First-principles data

* HfV₂N₂ (Immm, no. 71), using the HfTi₂N₂ cell parameters: r2SCAN meta-GGA nearest-neighbor distance averaged over all atoms 2.077 Å, average V-site bond length (4 nearest neighbors) 2.060 Å
* rock-salt CdS (Fm-3m), at 5 GPa: HSE06 hybrid DFT mean atomic volume 19.3 Å3/atom; vs measured: CdS (F-43m) at ambient pressure: volume = 24.81 Å³/atom (diffraction)
* Fe₁₄AlSn (Cmmm, no. 65), biaxially strained by -2% in the (010) plane: CHGNet 0.3.0 (machine-learned potential) mean atomic volume 11.9 Å3/atom
* NbMoCu₂Al₄ (C2, no. 5): HSE06 hybrid DFT theoretical electronic band gap 0.00 eV
* TbOF (Cmme, no. 67), using the ErOF cell parameters: r2SCAN meta-GGA net magnetization 0.00 μB per atom
* Ni3Si4 (C2/m): DFT (PBEsol) formation enthalpy -0.49 eV/atom
* dinickel germanide (P4/nmm, no. 129), biaxially strained by -2% in the (001) plane: DFT (PBEsol) energy difference ΔE with respect to the unstrained lattice 8.964 meV per atom, average in-plane normal stress (+ tensile, − compressive) -6.085 GPa
* strontium hexaboride (Pm3̄m, no. 221): PET-OMat-S (machine-learned potential) mean atomic volume 10.5 Å3/atom
* CaLaSn4 (F-43m): r2SCAN+SOC mean atomic volume 28.7 Å3/atom
* hcp Co (P63/mmc): HSE06 hybrid DFT (remark: doubtful: it includes the strain energy of another functional's geometry) ΔE (vs. Pm3̄n phase) 102.6 meV per atom
* PbCdSe₂ (P3m1, no. 156): r2SCAN meta-GGA mean atomic volume 33.7 Å3/atom
* Ru₄Zn₃Sn (I4/mmm, no. 139): DFT (PBEsol) electronic density of states near the Fermi level (within about 0.2 eV) 1.380 states/eV per atom
* MnNi5Ga4 (P4/mmm), on the lattice of MnNi5Al4: DFT (PBEsol) electronic density of states near the Fermi level (within about 0.2 eV) 0.511 states/eV per atom, spin polarization around the Fermi energy -13.28 %, max. atomic spin moment m_s 3.396 μB
* TaIr₂Al₃ (P4/mmm, no. 123): PET-OMat-S (machine-learned potential) formation enthalpy -0.71 eV/atom
* Cs₂RbAgF₆ (Fm3̄m, no. 225): DFT (PBEsol) (remark: doubtful: a missing or small moment may come from starting with too little spin, or none) electronic density of states near the Fermi level (within about 0.2 eV) 0.968 states/eV per atom
* Ca₂Pt₂Hg (Immm, no. 71), using the Ca₂Pt₂Zn cell parameters: r2SCAN meta-GGA θ_D from the mean sound velocity 209.2 K
* LaGaN₂ (P3₁21, no. 152): DFT (PBEsol) CBM effective mass 0.92 m₀
* Zr₄CuNi (I422, no. 97): r2SCAN meta-GGA mean atomic volume 18.6 Å3/atom
* NpGa₂ (Fd3̄m, no. 227): DFT (PBEsol) lowest optical phonon frequency at Γ (imaginary shown as negative) 61.20 cm^-1
* C₁₂H₄F₄Cl₂Se₂ (P1̄, no. 2), uniaxially strained by -1.5% along [010]: DSH theoretical electronic band gap 3.93 eV
* LiTiIrSn (F4̄3m, no. 216), using the LiHfIrSn cell parameters: HSE06 hybrid DFT (remark: doubtful) CBM effective mass 1.67 m₀
* La₃Cu (Pnma, no. 62), biaxially strained by -0.75% in the (001) plane: r2SCAN meta-GGA electronic density of states near the Fermi level (within about 0.4 eV) 1.163 states/eV per atom, energy difference ΔE with respect to the unstrained lattice 0.695 meV per atom, average in-plane normal stress (+ tensile, − compressive) -0.395 GPa
* Ni₂CdZn₂Se₅ (I4̄m2, no. 119): DFT (PBEsol) electronic density of states near the Fermi level (within about 0.2 eV) 0.557 states/eV per atom
* LaTiP₂ (R3̄m, no. 166): LDA (VWN) electronic density of states near the Fermi level (within about 0.2 eV) 0.584 states/eV per atom, avg. Fermi velocity v_F 3.890 10⁵ m/s
* CaMoO₃ (I4/mcm, no. 140): r2SCAN meta-GGA electronic density of states near the Fermi level (within about 0.4 eV) 0.461 states/eV per atom
* Co₂NiAg₃ (P3m1, no. 156): OFR2 theoretical electronic band gap 0.00 eV
* LaNiO₃ (Pm3̄m, no. 221): AM05+U electronic density of states near the Fermi level (within about 0.2 eV) 0.213 states/eV per atom
* CoCuO4 (I41md): DFT (PBEsol) electronic density of states near the Fermi level (within about 0.4 eV) 0.688 states/eV per atom, spin polarization around the Fermi energy -22.18 %, max. atomic spin moment m_s 0.913 μB
* Ir8Te5S7 (P1): HSE06 hybrid DFT strong-absorption edge at α = 10 × 10⁴ cm⁻¹ 1.367 eV, R at 589 nm 47.10 %, 589 nm refractive index 4.855, extinction coefficient at 589 nm 1.558, 193 nm refractive index 2.033, extinction coefficient at 193 nm 2.200
* manganese disulfide (Fmm2, no. 42): rev-vdW-DF2+SOC electronic density of states near the Fermi level (within about 0.2 eV) 0.547 states/eV per atom, max. atomic spin moment m_s 1.157 μB, maximum absolute local orbital moment 0.008 μB; vs measured: MnS2 (pyrite, Pa-3): ordered moment = 5 μB (for Mn)
* CrPd2Ag (P4/mmm), at 4 GPa: r2SCAN meta-GGA electronic density of states near the Fermi level (within about 0.2 eV) 0.635 states/eV per atom, avg. Fermi velocity v_F 4.239 10⁵ m/s, spin polarization around the Fermi energy 61.13 %, max. atomic spin moment m_s 3.640 μB, orbital part of the moment on the most strongly magnetic element 0.013 μB
* Ti₂Cu₃ (I4/mmm, no. 139), +1% equibiaxial strain in (001), other strain components zero: HISS theoretical electronic band gap 0.00 eV